Calculated properties

GGA-PBEsol run on TaVN2 [Pmma] (remark: without LO-TO splitting) finished: top zone-centre optical mode = 647 1/cm
GGA-PBEsol run on CaMg2Ni2 [I4/mmm] (remark: without LO-TO splitting) finished: top zone-centre optical mode = 316 1/cm
r²SCAN run on LaAuZn [P-6m2] (remark: without LO-TO splitting) finished: top zone-centre optical mode = 163 1/cm
PET-OMAD-S (machine-learned potential) run on Sc3ZnIn3Si2 [P-62m] (remark: without LO-TO splitting) finished: top zone-centre optical mode = 289 1/cm
optPBE-vdW run on MgAgIn [F-43m] (remark: without LO-TO splitting) finished: top zone-centre optical mode = 179 1/cm
Hartree-Fock run on MgHgZnSe3 [P3m1], -1% isotropic strain within the (11-20) plane (remark: without LO-TO splitting) finished: top zone-centre optical mode = 305 1/cm
r²SCAN run on Sr4PbTeSe4 [I4/m] (remark: without LO-TO splitting) finished: top zone-centre optical mode = 150 1/cm
MACE-MPA-0 (machine-learned potential) run on delta-Al3Ni2 [P-3m1], -1% strain applied along the [11-20] axis (remark: without LO-TO splitting) finished: top zone-centre optical mode = 362 1/cm
PET-OMat-S (machine-learned potential) run on ScNbMoGa [P4mm], +0.5% isotropic strain within the (110) plane (remark: without LO-TO splitting) finished: top zone-centre optical mode = 248 1/cm
GGA-PBEsol run on LaNiAs [P6_3/mmc] (remark: without LO-TO splitting) finished: top zone-centre optical mode = 239 1/cm
HSE run on Pt5Al [P-62m] (remark: without LO-TO splitting) finished: top zone-centre optical mode = 208 1/cm
GGA-PBEsol run on AgHg2AlSe2S2 [Cm] (remark: without LO-TO splitting) finished: top zone-centre optical mode = 430 1/cm
GGA-PBEsol run on AuGeSb [P3m1], fixed AuGeAs cell (remark: without LO-TO splitting) finished: top zone-centre optical mode = 198 1/cm
r²SCAN run on Al5C3N [P6_3mc], (0001) in-plane biaxial strain of +2%, no out-of-plane cell relaxation (remark: without LO-TO splitting) finished: top zone-centre optical mode = 881 1/cm; vs observed: unstrained Al5C3N (P63mc): highest zone-centre phonon = 855 cm⁻¹ (powder, Raman backscattering)
rVV10 run on NaVOCl4 [C2] (remark: without LO-TO splitting) finished: top zone-centre optical mode = 884 1/cm
r²SCAN run on SnSi7 [Pmm2], at p = 0.5 GPa (remark: without LO-TO splitting) finished: top zone-centre optical mode = 506 1/cm
HSE run on CsCl-type potassium hydride [Pm-3m] (remark: without LO-TO splitting) finished: top zone-centre optical mode = 394 1/cm
GGA-PBEsol run on scandium(III) nitride [P6_3/mmc], fixed YN cell (remark: without LO-TO splitting) finished: top zone-centre optical mode = 432 1/cm; vs observed: ScN (Fm-3m): highest zone-centre phonon = 340.7 cm⁻¹ (film, spectroscopic ellipsometry)
r²SCAN run on Ti3TaIn2 [P4/mmm], at 10 GPa (remark: without LO-TO splitting) finished: top zone-centre optical mode = 274 1/cm
GGA-PBEsol run on Ag2InBS4 [I-4], +3% isotropic strain within the (001) plane (remark: without LO-TO splitting) finished: top zone-centre optical mode = 600 1/cm
PET-OMat-S (machine-learned potential) run on Al6P2AsSb3 [P3m1] (remark: without LO-TO splitting) finished: top zone-centre optical mode = 426 1/cm
r2SCAN+D3(BJ) run on AgGeSeS2 [C2/m], +3% biaxial strain in the (001) plane, other dimensions held (remark: without LO-TO splitting) finished: top zone-centre optical mode = 394 1/cm
r²SCAN run on Ba2BeN2 [I4/mmm], +1.5% uniaxial strain along [100], other dimensions held (remark: without LO-TO splitting) finished: top zone-centre optical mode = 1182 1/cm
GGA-PBEsol run on AlPO2S2 [P1] (remark: without LO-TO splitting) finished: top zone-centre optical mode = 1025 1/cm